Q: What does revPBE give for FeNbO2Se2 [Cmmm] (on the lattice of AlNbO2Se2) (remark: doubtful)?
A: The electronic density of states near the Fermi level (within about 0.2 eV) is 0.494 states/eV per atom.

Q: What does GGA-PBEsol give for CsKTe [F-43m]?
A: The effective mass of electrons is 0.31 m₀.

Task: estimate the GGA-PBE result for Ba$_{2}$YNbO$_{6}$ [Fm$\bar{3}$m].
Answer: volume 15 A^3/atom
In experiments on Ba2YNbO6 (Fm-3m), the volume is 14.99 Å³/atom (diffraction).

Task: estimate the GGA-PBE result for Cd$_{3}$Ga$_{2}$O$_{6}$ [R3m] (uniaxial strain ∥ [11$\bar{2}$0]: -1.5%).
Answer: E(ε) − E(0) 0.325 meV atom⁻¹ and σ (uniaxial, tension positive) -0.577 GPa

Task: estimate the GGA-PBE result for ScCo$_{3}$P$_{2}$ [P6/mmm] ([1$\bar{1}$00], [0001] shear strain component = +1.2%).
Answer: magnetic moment per atom 0.0 μ_B/atom

Q: What does GGA-PBEsol give for Ca$_{3}$Mn$_{2}$O$_{7}$ [Cmcm] (biaxial ε$_{∥}$ = -3.6%, (001) plane) (remark: doubtful: the gap is so narrow that the bands may be inverted)?
A: The effective mass of electrons is 0.80 m₀.

Task: estimate the PBE0 result for In3BN4 [P3m1].
Answer: theoretical direct band gap 1.944 eV

Q: What does GGA-PBE give for Ti$_{2}$Sn [P6$_{3}$/mmc] (biaxial ε$_{∥}$ = +0.5%, (0001) plane) (remark: doubtful)?
A: The electronic density of states near the Fermi level (within about 0.2 eV) is 0.607 states/eV per atom.

Q: What does GGA-PBE give for Nb$_{2}$O$_{5}$ [Pmmn] (biaxial ε$_{∥}$ = -1.2%, (001) plane)?
A: The maximum first-shell O–neighbour separation r$_{max}$ is 2.203 Å and the perpendicular strain ε$_{⊥}$ along the (001) normal is 0.898 %.

Q: What does GGA-PBEsol give for LaSc$_{5}$Al$_{2}$O$_{12}$ [Cm] (lattice fixed to that of LaY$_{5}$Al$_{2}$O$_{12}$) (remark: doubtful)?
A: The effective mass of electrons is 7.77 m₀.

Q: What does SevenNet-l3i5 (machine-learned potential) give for Pb$_{2}$SSe [C2/m]?
A: The isotropic shear modulus μ (Hill approximation) is 22.76 GPa, the Young's modulus E in the Hill approximation is 59.09 GPa, the Poisson's ratio (Voigt–Reuss–Hill average) is 0.298, the polycrystalline longitudinal sound velocity is 3.218 km/s, the v$_{t}$ (polycrystal) is 1.726 km/s and the Debye temperature derived from elastic moduli is 187.8 K.

Task: estimate the HSE06@PBE result for 4H-SiC (biaxial ε$_{∥}$ = -3%, (0001) plane).
Answer: theoretical energy gap 2.9 eV
In experiments on unstrained SiC (4H, P63mc), the band gap is 3.2 eV (indirect).

Task: estimate the HSE06@PBE result for Ba$_{2}$In$_{2}$O$_{5}$ [Ima2] (uniaxial [100] strain of -2.25%, laterally clamped).
Answer: theoretical direct band gap 2.371 eV
When Ba2In2O5 (Ima2) is measured, the optical gap is 2.94 eV (at an unstated temperature, by diffuse reflectance spectroscopy, on a polycrystal).

Q: What does GGA-PBE give for TiNb$_{3}$Co$_{4}$ [P4/mmm] (under biaxial strain of +2% in the (001) plane, other dimensions fixed)?
A: The magnetic moment per atom is 0.8 μ_B/atom.

Task: estimate the GGA-PBE result for Ba$_{2}$ZrSnO$_{6}$ [P4/mmm].
Answer: density ρ 6.460 g/cm³, mean nearest-neighbour distance 2.275 Å, lattice parameter a 5.939 Å, unit-cell parameter c 4.231 Å and average distance from the Ba site to its 12 nearest neighbors 2.977 Å

Q: What does PET-MAD-S 1.6 (machine-learned potential) give for TiO [P6$_{3}$/mmc]?
A: The volume is 10 A^3/atom.
In experiments on TiO (Fm-3m), the volume is 9.11 Å³/atom (diffraction).

Q: What does MACE-MPA-0 (machine-learned potential) give for Pd$_{2}$CuSn [Pmm2]?
A: The bulk modulus B is 122 GPa.

Task: estimate the r²SCAN result for MoSeTe [P$\bar{6}$m2] (biaxial ε$_{∥}$ = +1.5%, (0001) plane) (remark: doubtful).
Answer: effective mass of electrons 0.70 m₀

Task: estimate the r²SCAN result for ZnTiRh$_{2}$ [Fm$\bar{3}$m].
Answer: ΔH$_{f}$ -0.9 eV atom⁻¹

Q: What does PET-OMAD-S (machine-learned potential) give for CdHgW$_{2}$O$_{8}$ [P2] (remark: without LO-TO splitting)?
A: The highest phonon wavenumber at q = 0 (without LO–TO splitting) is 860 cm-1.

Task: estimate the HSE06@PBE result for PbAl2HfO6 [P4/mmm] (on the lattice of BaAl2HfO6).
Answer: theoretical direct band gap 4.214 eV

Q: What does HSE06+D3(BJ) give for InGa$_{3}$TeSe$_{3}$ [P3m1] (pressure: 3 GPa)?
A: The theoretical direct band gap is 0.589 eV.

Task: estimate the revTPSS result for TaNb$_{2}$B$_{2}$ [P4/mbm] (under biaxial strain of +4.5% in the (001) plane, other dimensions fixed).
Answer: electronic density of states near the Fermi level (within about 0.2 eV) 0.335 states/eV per atom

Task: estimate the GGA-PBE result for MnCoPt$_{3}$Ni$_{3}$ [P$\bar{4}$m2].
Answer: ΔH$_{f}$ -0.2 eV atom⁻¹